{"formula": "hexagonal AlP₂", "sg": "P6/mmm, hexagonal", "xc": "PBEsol", "average Fermi velocity [10⁵ m/s]": 11.72}
{"formula": "Fe2CoPd5", "sg": "P4/mmm", "xc": "PET-OMat-S (machine-learned potential)", "remark": "without LO-TO splitting", "maximum zone-center phonon frequency (no LO-TO splitting) [cm⁻¹]": 221}
{"formula": "tetragonal HfTiGe₂O₈", "sg": "I4̄2m, tetragonal", "xc": "PBEsol", "theoretical density [g/cm^3]": 6.856, "average nearest-neighbor distance [Å]": 1.872, "unit-cell edge length a [Å]": 4.757, "unit-cell edge length c [Å]": 10.70, "mean bond length between the Ge site and its 4 nearest neighbours [Å]": 1.889}
{"formula": "HfSnTe4", "sg": "Imma", "xc": "MACE-MPA-0 (machine-learned potential)", "bulk modulus K [GPa]": 19}
{"formula": "trigonal Ga₂AlAs₃", "sg": "P3m1, trigonal", "xc": "r2SCAN+D3(BJ)", "V/N [Å3/atom]": 22.5}
{"formula": "tetragonal La₂Pt₃Pd₃", "sg": "P4̄m2, tetragonal", "xc": "PET-OMAD-S (machine-learned potential)", "bulk modulus K [GPa]": 139}
{"formula": "BaVSb2", "sg": "I4/mmm", "xc": "PBEsol", "net spin moment [μB/atom]": 0.00}
{"formula": "ScYN2", "sg": "P3m1", "case": "at 3 GPa", "xc": "HSE03", "calculated E_gap [eV]": 2.11}
{"formula": "Fe3Co4Pd5", "sg": "Pmmm", "xc": "PBE", "net spin moment [μB/atom]": 1.48}
{"formula": "hexagonal WSbI", "sg": "P6̄m2, hexagonal", "xc": "rev-vdW-DF2", "E_form [eV per atom]": 0.48}
{"formula": "trigonal Te", "sg": "P3121", "xc": "PBEsol+D3(BJ)", "V/N [Å3/atom]": 29.9, "measured": "volume 33.94 Å³/atom (diffraction)"}
{"formula": "Pb3C2Ge", "sg": "I-4m2", "xc": "LDA", "V/N [Å3/atom]": 20.4}